Simulation summary

WSnO4 [Pnna], +1% biaxial strain in the (001) plane
functional: DFT-HSE06
remark: without LO-TO splitting
highest Γ-point phonon frequency: 1000 1/cm
expt.: unstrained WSnO4 (Pnna): highest zone-centre phonon = 778 cm⁻¹ (powder, micro-Raman spectroscopy)

Zn6SeSTe4 [I222, #23], -2.4% biaxial (010) strain at constant perpendicular cell length
functional: DFT-r2SCAN
total energy per atom referenced to zero strain: 13.05 meV per atom
mean in-plane stress (negative in compression): -3.903 GPa

In3GaSe3S [R3m, #160], shear strain of +4.5% between the [1-100] and [0001] directions
functional: HSE06+D3(BJ)
calculated minimum vertical band gap: 1.229 eV
total energy per atom referenced to zero strain: 1.819 meV per atom
shearing stress: 0.438 GPa

CdZn2SeTe2 [P3m1]
functional: Stillinger-Weber (force field)
G_VRH: 23.55 GPa
aggregate Young's modulus Y (VRH): 61.88 GPa
C11: 83.78 GPa
C12: 38.97 GPa
C13: 38.55 GPa
C33: 100.4 GPa

Rh2AuZn3 [Cmmm, #65]
functional: BEEF-vdW
cell volume per atom: 14.8 Å³/atom

P4Se3 [Pnma, #62]
functional: r2SCAN+D3(BJ)
lowest zone-centre optic mode frequency (negative when imaginary): 23.56 1/cm

VIr3 [Pm-3m], +3% uniaxial strain along [001]
functional: MGGAC
near-Fermi-level density of states (DOS, window half-width ≈ 0.2 eV): 0.470 states/eV per atom
mean Fermi velocity ⟨vF⟩: 5.219 10⁵ m/s

Y2O2ClI [P4mm]
functional: DFT-PBEsol
remark: without LO-TO splitting
highest Γ-point phonon frequency: 534 1/cm

ordered In0.25Al0.75As [I-42m, #121]
functional: DFT-HSE06
calculated minimum vertical band gap: 2.175 eV

Li2CrOF5 [Cm]
functional: r2SCAN+rVV10
net spin moment: 0.11 μB per atom

La5LiS8 [I-4, #82]
functional: DFT-HSE06
calculated band gap: 2.80 eV

trigonal silver fulminate (AgNCO) [R-3]
functional: DFT-r2SCAN
lowest zone-centre optic mode frequency (negative when imaginary): 19.67 1/cm
average high-frequency dielectric constant: 3.526
directionally averaged long-wavelength refractive index: 1.878
double refraction (ne − no): 0.359

Co2Ni2GeTi [P4mm]
functional: DFT-PBEsol
remark: doubtful: the cell is unstable against strain in DFT
C11: 196.5 GPa
C12: 192.9 GPa
C13: 192.6 GPa
C33: 212.0 GPa
C44: -161.6 GPa

Rb2AcYTeS3 [Pm, #6]
functional: DFT-r2SCAN
remark: doubtful
CBM effective mass: 0.57 m₀

orthorhombic InS
functional: rev-vdW-DF2
remark: without LO-TO splitting
highest Γ-point phonon frequency: 312 1/cm
expt.: highest zone-centre phonon = 317.6 cm⁻¹ (single crystal, 300 K, Raman scattering)

Sr2MgN6C6O6 [R-3]
functional: MACE-MPA-0 (machine-learned potential)
G_VRH: 33.53 GPa
aggregate Young's modulus Y (VRH): 87.05 GPa
C11: 191.0 GPa
C12: 47.51 GPa
C13: 32.73 GPa
C33: 87.72 GPa

Rb4OBrI [I4mm], on the lattice of K4OBrI
functional: DFT-r2SCAN
remark: doubtful
average high-frequency dielectric constant: 2.851
directionally averaged long-wavelength refractive index: 1.688

OsB2 [P63/mmc, #194]
functional: DFT-PBEsol
remark: without LO-TO splitting
highest Γ-point phonon frequency: 720 1/cm

B2 RuAl [Pm-3m], +1% biaxial strain in the (110) plane
functional: r2SCAN-L
cell volume per atom: 13.6 Å³/atom
expt.: unstrained RuAl (Pm-3m): volume = 13.39 Å³/atom (diffraction)

Zn5S2Se2Te [R3m, #160]
functional: Stillinger-Weber (force field)
cell volume per atom: 23.0 Å³/atom

Sc2GaN3 [I4/mmm, #139]
functional: WC
calculated band gap: 0.37 eV

NaLiCdO2 [C2/m, #12], biaxially strained by +1.5% in the (001) plane
functional: DFT-PBEsol
cell volume per atom: 13.2 Å³/atom

KNaCu2Se2 [P-3m1, #164]
functional: mTASK
calculated band gap: 1.53 eV

thortveitite (Sc2Si2O7) [C2/m, #12], under uniaxial strain of +0.5% in the [001] direction
functional: optB86b-vdW
calculated band gap: 4.38 eV